DFT results

r²SCAN+U gives ZnMnAs2O7 in P21/c a ρ of 4.71 g/cc and an E_hull (compound itself excluded from the hull) of 11 meV/atom.
r²SCAN+D4 gives a 1T-TaSe2(0001) slab a vacuum work function of 4.79 eV. When TaSe2 (P63/mmc) is measured, the work function is 5.5 eV (film, 4 layers, in-situ ultraviolet photoemission).
r²SCAN predicts that Ga2Ti2Sn2O9 in Pbam has a ρ of 5.20 g/cc, an E_hull (compound itself excluded from the hull) of 53 meV/atom and a cohesive energy per atom of 5.49 eV per atom.
RPBE predicts that a V6Ni20ZnGa(001) slab in P21/m has a DFT-RPBE adsorption energy E_ads of O of 0.33 eV, a RPBE adsorption energy of CO of -1.33 eV and a DFT-RPBE adsorption energy of atomic oxygen minus that of CO of 1.66 eV.
GGA-PBEsol predicts that Hf11N12 in P-3m1 has a formation energy per atom of -1.78 eV per atom.
r²SCAN+rVV10 predicts that a neutral Te vacancy in K5LaBi4Te10 in C2/m (Te-rich) has a formation energy E_f of 2.36 eV.
r²SCAN predicts that SrLaCuSe3 in Pnma has an atomic volume of 25.3 Å^3/atom.
r²SCAN+rVV10 gives Ag2NiSiSe4 in P1 a formation energy per atom of -0.28 eV per atom.
r²SCAN+rVV10 predicts that Nb5SbSe3 in Cm has an atomic volume of 19.3 Å^3/atom.
HSE predicts that NaSiO(OH)3 in P63 has a calculated electronic band gap of 6.96 eV.
r²SCAN+rVV10 predicts that LaI2Cl in I4/m has an atomic volume of 37.9 Å^3/atom.
r²SCAN predicts that Mn4InAl5 in P4/nmm has a total magnetic moment per atom of 0.00 μB per atom.
r²SCAN predicts that Ni6PtGe in P4/mmm has a max. atomic moment of 0.73 μB, a net magnetization of 0.43 T, a magnitude of the spin polarization at the Fermi level of 69 % and an energy gain of the FM state over the most stable alternative spin configuration of 18 meV per magnetic atom.
vdW-DF3-opt2 predicts that AsP3 in Pm has a formation energy per atom of 0.04 eV per atom.
r²SCAN+rVV10 gives LiCr4Rh(CO)20(C2HNF2)3(CN)F2 in P1 (remark: the magnetic order is undecided) a total magnetic moment per atom of 0.04 μB per atom.
r²SCAN predicts that a LiMg2AlO4(104) slab in Pmc21 has a γ_surf of 1.58 J m⁻².
r²SCAN gives Mn2Rh2Sb in P-4m2 a max. atomic moment of 4.02 μB, a net magnetization of 0.79 T, a magnitude of the spin polarization at the Fermi level of 2 % and an energy gain of the FM state over the most stable alternative spin configuration of -41 meV per magnetic atom.
r²SCAN predicts that Li2Ba2(O2)3 in P-1 has a total magnetic moment per atom of 0.00 μB per atom.
r²SCAN gives a V3Ni(321) slab in Pm-3n a γ_surf of 2.84 J m⁻².
r²SCAN+rVV10 predicts that a SiTe2(3-1-21) slab in R3 (remark: perhaps lowered by a distortion) has a γ_surf of 0.45 J m⁻².
r²SCANh gives the point defect Vac_O (q = 0) in LiBeVO4 in I-4 a total magnetic moment difference (cell with one vacancy minus perfect cell) of 0.00 μB.
HSE predicts that Mg2ZnO3 in Immm has a calculated min. direct gap of 5.46 eV.
r²SCAN+rVV10 gives a Li2BaMg2Si2(10-11) slab in R-3m a γ_surf of 0.70 J m⁻².
GGA-PBEsol gives fcc Ir in Fm-3m a G of 245 GPa and an E-modulus of 606 GPa. In experiments on it, the shear modulus is 209 GPa (fcc) and the Young's modulus is 517 GPa (polycrystal, annealed).
the study of a defect (r²SCAN+rVV10, against HSE06's band edges, with one trapped carrier's self-interaction removed) gives the point defect Li_Mg in MgCdTe2 in I-42d a defect formation enthalpy at mid-gap E_F under the growth conditions most favourable to the defect of 0.19 eV.
r²SCAN gives KSrCaNF2 in P21/m a bulk modulus B_0 of 53 GPa.
r²SCAN predicts that Li2Si6O13 in P-1 has a total magnetic moment per atom of 0.00 μB per atom.
r²SCAN+rVV10 gives GaVI3 in Cmcm (remark: the magnetic order is undecided) a max. atomic moment of 2.66 μB, a net magnetization of 0.22 T and an energy gain of the FM state over the most stable alternative spin configuration of 1 meV per magnetic atom.
r²SCAN gives NbB3O7 in Cmm2 a formation energy per atom of -2.54 eV per atom.
r²SCAN gives an A15 Nb3Ir(111) slab a vacuum work function of 3.81 eV.
r²SCAN gives Ag4ZnGa3O8 in R-3m an atomic volume of 12.0 Å^3/atom.
r²SCAN gives GaO in Pbca a formation energy per atom of -1.75 eV per atom.